{"compound": "tetragonal BiCuBa", "space_group": "I41md", "system": "(110) surface, 6.6 Å thin film", "method": "LDA", "VBM depth below vacuum [eV]": 3.28}
{"compound": "monoclinic CuRbO2", "space_group": "C2/c", "system": "(100) surface, 9.6 Å thin film", "method": "r2SCAN", "VBM depth below vacuum [eV]": 5.12}
{"compound": "monoclinic SnPb4SSe4", "space_group": "C2/m", "system": "(010) surface, 8.5 Å thin film", "method": "optB88-vdW", "VBM depth below vacuum [eV]": 4.55}
{"compound": "triclinic WLiNa3O5", "space_group": "P-1", "system": "(100) surface, 10.4 Å thin film", "method": "PBEsol", "VBM depth below vacuum [eV]": 3.34}
{"compound": "CdGeBr4", "space_group": "C2/m", "system": "sheet, 1 layer", "method": "N12", "VBM depth below vacuum [eV]": 6.30}
{"compound": "trigonal SnPb2STe2", "space_group": "P-3m1", "system": "(11-20) surface, 4.4 Å thin film", "method": "PBEsol", "VBM depth below vacuum [eV]": 4.58}
{"compound": "Mg2Cd2HgS5", "space_group": "Cm", "system": "(010) surface, 8.2 Å film", "method": "PBEsol", "VBM depth below vacuum [eV]": 6.17}
{"compound": "Ga5PSb4", "space_group": "Imm2", "system": "(100) surface, 8.5 Å film", "method": "r2SCAN", "VBM depth below vacuum [eV]": 4.90}
{"compound": "monoclinic TlPO3", "space_group": "P21/c", "system": "(001) surface, 6.0 Å thin film", "method": "PBEsol", "VBM depth below vacuum [eV]": 6.80}
{"compound": "rhombohedral Al3Ga2As2Sb3", "space_group": "R3m", "system": "(11-20) surface, 6.3 Å thin film", "method": "PBEsol", "VBM depth below vacuum [eV]": 4.96}
{"compound": "cotunnite-type MnF2", "space_group": "Pnma", "system": "(001) surface, 6.9 Å thin film", "method": "vdW-DF2", "remark": "not the ground state", "VBM depth below vacuum [eV]": 5.96}
{"compound": "trigonal IrSF", "space_group": "P3m1", "system": "2D form, 2-layer-thick film", "method": "rVV10", "remark": "doubtful", "VBM depth below vacuum [eV]": 4.87}
{"compound": "rhombohedral TiSrO3", "space_group": "R-3", "system": "(10-11) surface, 8.9 Å thin film", "method": "PBEsol+U", "VBM depth below vacuum [eV]": 4.24, "lab value": "TiSrO3 (cubic perovskite, Pm-3m): ionisation energy 7.5 eV ((001) face, photoelectron spectroscopy)"}
{"compound": "Sb2SSe2", "space_group": "R3m", "system": "sheet, 2 layers", "method": "HSE03", "remark": "doubtful", "VBM depth below vacuum [eV]": 6.04}
{"compound": "SnHfS4", "system": "2D form", "method": "HISS", "VBM depth below vacuum [eV]": 7.85}
{"compound": "BiScS2", "system": "film, in (010) orientation,, thickness ≈ 7 Å, indexed as {11-20} in the underlying hexagonal cell, La substituted for the outermost Sc", "method": "PBEsol", "remark": "doubtful: the cells may differ in a second way, such as a distortion that only some of them made, so their differences needn't come from the stated change", "VBM depth below vacuum [eV]": 3.02}